First-principles data

1. rock-salt CsCl: PET-OMAD-S (machine-learned potential) atomic volume 40.9 Å^3/atom; vs measured: volume 43.24 Å³/atom (diffraction)
2. GaAl₄Sb₅ (space group Cm): PET-OMat-S (machine-learned potential) (remark: without LO-TO splitting) highest phonon wavenumber at q = 0 (without LO–TO splitting) 313 cm-1
3. InLiO (space group P4/mmm): PBE+D3(BJ) DOS near E_F (about ±0.2 eV) 0.138 states/eV per atom
4. Si₅C₄Ge (space group R3m): SCAN (remark: doubtful) DOS near E_F (about ±0.2 eV) 0.097 states/eV per atom
5. AgMnF₃ (space group Pm3̄m): r²SCAN (remark: not the ground state; doubtful) DOS near E_F (about ±0.4 eV) 0.188 states/eV per atom
6. Sr₂PbO₃ (space group Immm): GGA-PBE density ρ 6.533 g/cm³, nearest-neighbor distance averaged over all atoms 2.329 Å, unit cell dimension a 3.540 Å, unit-cell parameter b 4.417 Å, lattice constant c 13.99 Å, mean bond length between the Pb site and its 4 nearest neighbours 2.312 Å
7. SnTe, sheet: LDA ionization potential 4.09 eV
8. ThCr2Si2-type BaCu₂S₂, -2% uniaxial strain parallel to [100]: GGA-PBEsol atomic volume 18.1 Å^3/atom; vs measured: unstrained BaCu2S2 (Pnma): volume 19.51 Å³/atom (diffraction)
9. MgZnSSe (space group P3m1), (0001) in-plane biaxial strain of -1.2%: GGA-PBEsol harmonic average of the effective mass of holes over crystal directions 0.344 m0, elastic strain energy 2.396 meV/atom, avg. in-plane stress (+ = tension) -1.358 GPa
10. zinc-blende GeC (space group F-43m), +1.2% uniaxial strain along [111]: r²SCAN elastic strain energy 2.372 meV/atom, σ (uniaxial, tension positive) 5.274 GPa
11. Bi₄SeTe₅, two-dimensional structure, uniaxially strained by -1% along a shortest lattice vector: GGA-PBE elastic strain energy 0.639 meV/atom, 2D uniaxial stress σ (positive in tension) -0.526 N/m
12. CoMg₅O₆ (space group P3m1): rigid-ion Morse (force field) (remark: without LO-TO splitting) highest phonon wavenumber at q = 0 (without LO–TO splitting) 684 cm-1